{"formula": "AlB2-type VB2", "xc": "B3LYP", "volume [Å³ per atom]": 8, "experiment": "volume = 7.82 Å³/atom (diffraction)"}
{"formula": "rhombohedral K3B6O10Br", "sg": "No. 160", "xc": "r2SCAN+D4", "volume [Å³ per atom]": 13, "experiment": "volume = 13.08 Å³/atom (293 K, diffraction)"}
{"formula": "L12 Pd3Lu", "xc": "DFT-HSE06", "volume [Å³ per atom]": 17, "experiment": "volume = 16.43 Å³/atom (diffraction)"}
{"formula": "kesterite-type ZnCu2GeSe4", "xc": "vdW-DF3-opt2", "volume [Å³ per atom]": 22, "experiment": "ZnCu2GeSe4 (I-42m): volume = 21.73 Å³/atom (diffraction)"}
{"formula": "monoclinic Hg3Bi2S2Cl8", "sg": "No. 12", "xc": "PBE+D3", "volume [Å³ per atom]": 27, "experiment": "volume = 26.40 Å³/atom (293 K, diffraction)"}
{"formula": "CeNiC2", "sg": "Amm2", "xc": "vdW-DF-cx", "volume [Å³ per atom]": 13}
{"formula": "hexagonal Pt2B (platinum boride)", "sg": "No. 194", "xc": "optB86b-vdW", "volume [Å³ per atom]": 13}
{"formula": "chalcostibite CuSbS2", "xc": "r2SCAN+D4", "volume [Å³ per atom]": 21, "experiment": "volume = 20.69 Å³/atom (diffraction)"}
{"formula": "NaYbP2S6", "sg": "P-1", "xc": "HSE06+D3", "volume [Å³ per atom]": 21}
{"formula": "orthorhombic LiClO4", "sg": "No. 62", "xc": "r2SCANh", "volume [Å³ per atom]": 12, "experiment": "volume = 11.91 Å³/atom (173 K, diffraction)"}
{"formula": "tetragonal Sn2ZnSr2OS6", "sg": "No. 113", "xc": "r2SCAN+D4", "volume [Å³ per atom]": 25}
{"formula": "pyrophanite (MnTiO3)", "sg": "R-3", "xc": "vdW-DF-cx", "volume [Å³ per atom]": 11, "experiment": "volume = 10.89 Å³/atom (diffraction)"}
{"formula": "chalcopyrite SnZnAs2", "xc": "OFR2", "volume [Å³ per atom]": 25, "experiment": "volume = 25.04 Å³/atom (diffraction)"}
{"formula": "tetragonal EuIrGe3 (europium iridium germanide)", "sg": "No. 107", "xc": "r2SCAN, at 300 K with vibrations", "volume [Å³ per atom]": 20}
{"formula": "orthorhombic BaLa2In2Se7 (barium lanthanum indium selenide)", "sg": "No. 55", "xc": "SCAN", "volume [Å³ per atom]": 28}
{"formula": "chalcopyrite MgSiP2", "sg": "No. 122", "xc": "DFT-PBE", "volume [Å³ per atom]": 21, "experiment": "volume = 20.65 Å³/atom (diffraction)"}
{"formula": "diamond cubic Si", "sg": "Fd-3m", "xc": "BLYP", "volume [Å³ per atom]": 21, "experiment": "volume = 20.02 Å³/atom (300 K, diffraction)"}
{"formula": "beta-MoMgO4", "xc": "AM05", "volume [Å³ per atom]": 14, "experiment": "volume = 13.23 Å³/atom (293 K, diffraction)"}
{"formula": "hexagonal Na3Sb", "xc": "DFT-PBE", "volume [Å³ per atom]": 30, "experiment": "volume = 29.48 Å³/atom (diffraction)"}
{"formula": "Tl6SI4", "sg": "P4/mnc", "xc": "DFT-PBEsol", "volume [Å³ per atom]": 36, "experiment": "volume = 36.69 Å³/atom (293 K, diffraction)"}
{"formula": "monoclinic Ga4SnS7 (gallium tin sulfide)", "sg": "No. 7", "xc": "DFT-r2SCAN", "volume [Å³ per atom]": 24, "experiment": "volume = 22.91 Å³/atom (293 K, diffraction)"}
{"formula": "tetragonal intermetallic ScCu2", "sg": "No. 139", "xc": "DFT-r2SCAN", "volume [Å³ per atom]": 15}
{"formula": "CsCl-type CuY", "xc": "PET-MAD (a learned potential that was trained on r2SCAN), at its own relaxed structure and not DFT's", "volume [Å³ per atom]": 21}
{"formula": "orthorhombic CdCs2Ge3S8", "sg": "No. 19", "xc": "DFT-PBEsol", "volume [Å³ per atom]": 29, "experiment": "volume = 28.32 Å³/atom (293 K, diffraction)"}